{"compound": "KLiTe₂", "space_group": "P6₃/mmc", "system": "at 1.5 GPa", "method": "DFT-PBE", "remark": "without LO-TO splitting", "highest zone-center phonon [cm⁻¹]": 200}
{"compound": "STeTi", "system": "sheet, in-plane strain: +1%, biaxial", "method": "DFT-PBEsol", "remark": "doubtful", "density of states within about 0.2 eV of the Fermi level [states/eV per atom]": 0.409}
{"compound": "Ga₂NiTa", "space_group": "I4/mmm", "method": "DFT-PBEsol", "theoretical band gap [eV]": 0.0}
{"compound": "S₈Sn₃Zr", "system": "sheet", "method": "DFT (r2SCAN)", "ionization energy [eV]": 7.0}
{"compound": "h-BN", "space_group": "P63/mmc", "system": "+1% biaxial strain in the (0001) plane", "method": "rev-vdW-DF2", "remark": "without LO-TO splitting", "highest zone-center phonon [cm⁻¹]": 1292, "experiment": "unstrained BN (hexagonal, AA' stacking, P63/mmc): highest zone-centre phonon 1366 cm⁻¹ (Raman spectroscopy)"}
{"compound": "Ge₃SiSn₂", "space_group": "Cm", "system": "+0.5% uniaxial strain parallel to [010]", "method": "MS2", "density of states within about 0.4 eV of the Fermi level [states/eV per atom]": 0.085}
{"compound": "MgFeO3", "space_group": "R-3", "method": "DFT-PBE", "theoretical band gap [eV]": 0.0}
{"compound": "Al₂CuNi", "space_group": "P4/mmm", "system": "(001) plane strained biaxially by +1.2%", "method": "DFT (r2SCAN)", "density of states within about 0.2 eV of the Fermi level [states/eV per atom]": 0.240, "mean Fermi velocity [10⁵ m/s]": 8.992}
{"compound": "BaZrGe2", "space_group": "Pmn21", "system": "+2% uniaxial strain along [010]", "method": "DFT (LDA)", "volume [Å³ per atom]": 23}
{"compound": "trigonal Se", "space_group": "P3221", "system": "-1% biaxial strain in the (0001) plane", "method": "vdW-DF-cx", "energy relative to the unstrained cell [meV/atom]": 0.637, "mean in-plane stress, positive in tension [GPa]": -0.441}
{"compound": "Ba2RuTaO6", "space_group": "Fm-3m", "method": "DFT-PBE", "formation energy [eV per atom]": -2.5}
{"compound": "CdO₆Si₂Sn", "space_group": "C2/c", "system": "+2.4% biaxial (001) strain at constant perpendicular cell length", "method": "DFT-PBEsol", "theoretical smallest direct gap [eV]": 2.915}
{"compound": "Pb₄Se₅Sn", "space_group": "I4/mmm", "system": "+1.6% uniaxial strain parallel to [001]", "method": "GFN1-xTB (tight binding)", "energy relative to the unstrained cell [meV/atom]": 5.416, "uniaxial stress, positive in tension [GPa]": 4.104}
{"compound": "Sc5GaN6", "space_group": "C2/m", "method": "DFT-PBE", "electron effective mass [electron masses]": 0.27}
{"compound": "NbRu₂Si₂Zr", "space_group": "Pm", "system": "at 4 GPa", "method": "DFT (r2SCAN)", "lattice constant a [Å]": 6.518, "lattice constant b [Å]": 3.729, "lattice constant c [Å]": 11.12, "density [g/cm³]": 8.151, "mean distance to the nearest neighbour [Å]": 2.525, "shortest distance from Nb to its first shell of neighbours [Å]": 2.647}
{"compound": "CrVO3", "space_group": "R32", "system": "+2% biaxial strain in the (0001) plane", "method": "MACE-MPA-0 (machine-learned potential)", "energy relative to the unstrained cell [meV/atom]": 8.300, "mean in-plane stress, positive in tension [GPa]": 6.323}
{"compound": "MoS₃SeW", "space_group": "P3m1", "method": "GFN1-xTB (tight binding)", "remark": "doubtful: it relaxed to a cell whose proportions differ from the given one's by over 8%", "volume [Å³ per atom]": 18}
{"compound": "Bi₂PbSi", "space_group": "R3m", "method": "revTPSS", "density of states within about 0.2 eV of the Fermi level [states/eV per atom]": 0.405, "mean Fermi velocity [10⁵ m/s]": 6.001}
{"compound": "AgF₃Rb", "space_group": "Pm-3m", "system": "+0.5% uniaxial strain parallel to [111]", "method": "DFT-PBEsol", "density of states within about 0.2 eV of the Fermi level [states/eV per atom]": 0.273, "energy relative to the unstrained cell [meV/atom]": 0.018, "uniaxial stress, positive in tension [GPa]": 0.216}
{"compound": "rutile O₂V", "method": "HSEsol", "largest spin moment on one atom [μB]": 0.828}
{"compound": "KO3Cl", "space_group": "Pnma", "method": "DFT (r2SCAN)", "longest distance from Cl to its first shell of neighbours [Å]": 1.490}
{"compound": "Hf4Zr3N7", "space_group": "R-3m", "system": "+4.5% shear strain between [0001] and [1-100]", "method": "DFT (r2SCAN)", "mean distance to the nearest neighbour [Å]": 2.228, "shortest distance from Hf to its first shell of neighbours [Å]": 2.200, "longest distance from Hf to its first shell of neighbours [Å]": 2.328}
{"compound": "MoSe₃TeW", "space_group": "P3m1", "system": "(0001) plane strained biaxially by -1.2%", "method": "r2SCAN+D3(BJ)", "theoretical band gap [eV]": 0.7}
{"compound": "As₂O₆Sr", "space_group": "P-31m", "system": "constrained to the CaAs₂O₆ lattice", "method": "PET-OMat-S (machine-learned potential)", "elastic constant C44 [GPa]": 65.64, "Poisson's ratio (Hill average)": 0.304, "longitudinal speed of sound in a polycrystal [km/s]": 6.919, "transverse speed of sound in a polycrystal [km/s]": 3.668, "elastic Debye temperature [K]": 533.2}
{"compound": "O₂Si", "space_group": "P6₃22", "method": "HSE06@PBE", "theoretical band gap [eV]": 7.2, "experiment": "O2Si (phase not stated): band gap 9.0 eV (indirect)"}
{"compound": "Ge₂HfO₈Si", "space_group": "Cmm2", "method": "PET-OMat-S (machine-learned potential)", "remark": "without LO-TO splitting", "highest zone-center phonon [cm⁻¹]": 833}
{"compound": "BiGa₂In₂P₃", "space_group": "Cm", "method": "DFT-PBEsol", "mean distance from the Bi site to its 4 nearest neighbours [Å]": 2.741}
{"compound": "MoTi", "space_group": "Cmmm", "system": "-1.6% uniaxial strain parallel to [010]", "method": "EAM (force field)", "remark": "doubtful: it relaxed to a cell whose proportions differ from the given one's by over 8%", "lowest optical phonon at the zone centre (negative if imaginary) [cm⁻¹]": 124.0}
{"compound": "W3SnSSe7", "space_group": "P3m1", "method": "PBE+D3(BJ)", "density of states within about 0.4 eV of the Fermi level [states/eV per atom]": 0.172}
{"compound": "CoPt2Ni3Si6", "space_group": "P4mm", "system": "+0.5% biaxial strain in the (001) plane", "method": "DFT (r2SCAN)", "density of states within about 0.4 eV of the Fermi level [states/eV per atom]": 0.251}
{"compound": "Ba₂O₆PdW", "space_group": "Fm-3m", "method": "DFT (r2SCAN)", "theoretical band gap [eV]": 0.0}
{"compound": "Na₈O₁₂SnTi₃", "space_group": "C2", "system": "at 4 GPa", "method": "DFT-PBEsol", "longest distance from Na to its first shell of neighbours [Å]": 2.508, "change in volume [%]": -3.775}